## Pt3Sn in P63/mmc
r2SCAN meta-GGA results
energy of formation: -0.4 eV per atom
experimental value: Pt3Sn (Pm-3m): formation enthalpy -200 kJ/mol (give or take 0.022, at 298 K, by direct calorimetry)

## Rh3In2Al in Cmmm
r2SCAN+rVV10 results
energy of formation: -0.7 eV per atom

## CaY3CuAu3Si4 in P63/mmc
r2SCAN meta-GGA results
energy of formation: -0.8 eV per atom

## Fe5Al8 in I4/m
r2SCAN meta-GGA results
energy of formation: -0.2 eV per atom

## Ti8Co15Si8 in F-43m
r2SCAN meta-GGA results
energy of formation: -0.7 eV per atom

## HfMn6Sn6 in P6/mmm
r2SCAN meta-GGA results
energy of formation: -0.1 eV per atom

## LiAlCr3VO8 in R3m
r2SCAN+U results
energy of formation: -2.6 eV per atom

## Na2Li2Ru7Ga2Al6 in I4/mmm
r2SCAN+rVV10 results
energy of formation: -0.5 eV per atom

## Ta4Ir5Ga in P2/m
r2SCAN meta-GGA results
energy of formation: -0.6 eV per atom

## Li2BiNbO6 in R3
r2SCAN meta-GGA results
energy of formation: -2.0 eV per atom

## Ce7Y2Pt2Pa2O24 in Imm2
r2SCAN meta-GGA results
energy of formation: -3.4 eV per atom

## Lu15W8MoO48 in P1
r2SCAN meta-GGA results
energy of formation: -3.2 eV per atom

## VSiO3 in C2/c
r2SCAN meta-GGA results
energy of formation: -2.7 eV per atom

## Rh2Ir2Si3As in Pc
r2SCAN meta-GGA results
energy of formation: -0.7 eV per atom

## Cu55Au4Si7 in P-1
r2SCAN meta-GGA results
energy of formation: 0.0 eV per atom

## Ta16Os16Ir16Zn15Al in I-43m
r2SCAN meta-GGA results
energy of formation: -0.5 eV per atom